r2SCAN+rVV10 run on SSn (space group Imm2) (remark: doubtful: the gap is so narrow that the bands may be crossed or inverted) finished: theoretical bandgap energy = 0.1 eV; vs observed: SSn (Pnma): band gap 1.06 eV (single crystal, 300 K, indirect, XPS and IPES)
DFT-HSE06 run on Al2AsBP2 (space group P3m1) finished: theoretical smallest direct gap = 1.772 eV, harmonic mean of the directional hole effective masses = 0.339 m0
rMS-RPBEl run on rocksalt SeSn, +2.25% biaxial strain in (111), no Poisson relaxation finished: E(ε) − E(0) = 9.379 meV per atom, mean in-plane normal stress in the tension-positive convention = 2.339 GPa
optPBE-vdW run on Br6CuIr (space group C2/m) finished: theoretical bandgap energy = 0.0 eV
DFT-HSE06 run on Cd2ZnC10N4O8H14Cl4 (space group P-1) finished: bulk modulus K = 17 GPa
SOGGA run on BaCdGa2Zn (space group I-4m2) finished: mean atomic volume = 22 Å³/atom
DFT-PBEsol run on BrEu2P (space group R-3m), ε_[11-20] = +1%, uniaxial finished: mean atomic volume = 27 Å³/atom; vs observed: unstrained BrEu2P (R-3m): volume 30.39 Å³/atom (diffraction)
LAK run on SSe5SiSn2 (space group P3m1) finished: theoretical smallest direct gap = 1.165 eV
DFT-PBEsol run on AgCr3Se8 (space group C2/m), AFM, alternating (010) planes finished: mean atomic volume = 22 Å³/atom
HSE06+D3 run on As2Ge3Sb (space group C2/m), +3% (001) biaxial strain finished: theoretical smallest direct gap = 0.784 eV, E(ε) − E(0) = 11.02 meV per atom, mean in-plane normal stress in the tension-positive convention = 2.263 GPa
DFT-HSE06 run on BiHRbY (space group R3m) finished: mean atomic volume = 38 Å³/atom
LDA (VWN) run on CoIr9Ru2 (space group P4/mmm) (remark: doubtful) finished: magnetization M = 0.0 μ_B/atom
DFT-r2SCAN run on Al2Ti (space group P6422) finished: ρ = 3.387 g cm⁻³, average nearest-neighbor distance ⟨d_NN⟩ = 2.709 Å, length of lattice vector a = 4.976 Å, length of lattice vector c = 6.985 Å, mean Ti-site bond distance (CN = 10) = 2.808 Å; vs observed: Al2Ti (I41/amd): density 3.512 g/cm³ (X-ray density)
DFT-r2SCAN run on MgSSe4Zn4 (space group R3m) finished: length of lattice vector a = 4.000 Å, length of lattice vector c = 49.19 Å, ρ = 4.633 g cm⁻³, average nearest-neighbor distance ⟨d_NN⟩ = 2.428 Å, minimum distance from Se to its nearest neighbors = 2.448 Å, maximum first-shell bond length around selenium = 2.573 Å
DFT-r2SCAN run on Rh2V (space group I4/mmm) finished: elastic constant C13 = 207.4 GPa, elastic constant C33 = 363.6 GPa, elastic constant C44 = 125.5 GPa, ν_H = 0.335, v_L (polycrystal) = 5.968 km s⁻¹, transverse sound velocity v_t of the polycrystalline aggregate = 2.971 km s⁻¹
DFT-r2SCAN run on TaTiCo2 (space group Pmmm), Pmmm order finished: electronic density of states near the Fermi level (within about 0.4 eV) = 0.585 states/eV per atom, spin polarization around the Fermi energy = 62.71 %, largest atomic spin magnetic moment = 1.633 μB